First-principles data

caesium tellurate [Pnma, orthorhombic] / r2SCAN+rVV10 / modulus of rigidity: 10 GPa / Young's modulus E: 27 GPa
sodium orthothioborate [C2/c, monoclinic] / HSE06 / calculated smallest direct band-gap energy Eg,dir: 3.75 eV
Cd2CaSb2 [P-3m1, trigonal] / Boltzmann equation in r2SCAN / proportion of κL due to wave-like phonon tunnelling at 300 K (Boltzmann equation, r2SCAN): 7.11 % / κL anisotropy (max/min) at 300 K from the r²SCAN phonon BTE: 1.37 / lattice thermal conductivity along the least conductive direction at 300 K (BTE, r2SCAN): 1.56 W/(m·K) / average relative linewidth ⟨Γ/ω⟩ at 300 K from the r2SCAN phonon Boltzmann equation: 4.03 % / average lattice thermal conductivity at 300 K (r2SCAN): 1.9 W/(m·K); vs experiment: thermal conductivity 1.06 W/(m K) (295 K, less the electrons' part, measured total less a negligible Wiedemann-Franz part)
Ba3Mo2O7 [I4/mmm] / PBE0 / calculated smallest direct band-gap energy Eg,dir: 2.25 eV / calculated band-gap energy (incl. SOC): 2.19 eV / mass per unit volume: 6.71 g/cm^3 / energy above the lowest-energy combination of other phases: -20 meV per atom
Ga2Mg2SrN4 [Cm, monoclinic] / r²SCAN (remark: without LO-TO splitting) / ω_max(Γ): 724 cm-1
Ca3BO3P [P6_3/mmc, hexagonal] / r2SCAN+rVV10 / r2SCAN-BTE phonon thermal conductivity at 300 K, maximised over all directions: 4.14 W/(m·K)
Ti2TaSi2 [P4/mbm] / the Boltzmann equation for a metal (r2SCAN, scaled by Ziman's formula, with PBEsol's spin-orbit correction) / Ziman resistivity ρe-ph at T = 77 K (r²SCAN plus SOC correction, if any): 1.80 uOhm cm
Sc2Ir3Al [Cmmm], (010) surface / r²SCAN / surface formation energy: 2.1 J/m^2
Mg2IrAl [P63/mmc], (0001) surface / r²SCAN / surface formation energy: 0.9 J/m^2
PtPb [P63/mmc], (11-20) surface / r²SCAN / WF: 4.3 eV
Pt2BiTe3 [P3m1, trigonal] / r2SCAN+rVV10 / K0: 60 GPa
Mg5(PO4)3F [P63/m] / HSE06 / calculated E_gap: 7.2 eV
NaHg2O2I [P6222] / r2SCAN+rVV10 / formation energy from the elements: -0.8 eV per atom
GaNa3S3 [P2_1/c, monoclinic] / r²SCAN (remark: without LO-TO splitting) / ω_max(Γ): 395 cm-1
Sc5OsZn4 [R-3m], spin-orbit: if heavy / the bands' velocities (r2SCAN, with PBEsol's spin-orbit correction) / Drude plasma frequency from r2SCAN, SOC-corrected where applicable: 3.61 eV
sulfur(IV) oxide [Aea2, orthorhombic] / r²SCAN / λ (r2SCAN, electron doping of 0.05 e/atom): 0.55 / logarithmic average phonon frequency ω_log at a doping of 0.05 electrons per atom in r2SCAN: 8.8 meV / Tc (anisotropic, r2SCAN, 0.05 e⁻/atom doping): 2.2 K / Tc at 0.05 e/atom electron doping (r2SCAN): 1.6 K
CuRhZr2 [P2_1/m, monoclinic] / r2SCAN+rVV10 / magnetic moment per atom: 0.0 Bohr magnetons per atom
Ag2SiTe2Se [Cmc21], (100) surface / r2SCAN+rVV10 / surface formation energy: 0.2 J/m^2
Ba4Bi3 [I-43d] / r2SCAN, intrinsic part, bands filled at 300 K / collinear spin Hall conductivity from r2SCAN with spins parallel to the spin current: 0 ħ/e S/cm / spin Hall conductivity σSH from the r2SCAN meta-GGA: 250 ħ/e S/cm
Ta2CN [P4/mmm, tetragonal] / r²SCAN / formation energy from the elements: -0.8 eV per atom
LiBa2RuO6 [Fm-3m] / r²SCAN / calculated E_gap: 0.0 eV
SnTi9O20 [C2/m, monoclinic] / r²SCAN / mass per unit volume: 4.54 g/cm^3 / energy above the lowest-energy combination of other phases: 23 meV per atom / energy of cohesion: 6.57 eV per atom
Fe2GeO5 [P-1] / r2SCAN+U / average volume per atom: 11 Å³ per atom
InSb4Te7 [P-3m1] / r2SCAN+rVV10 / K0: 34 GPa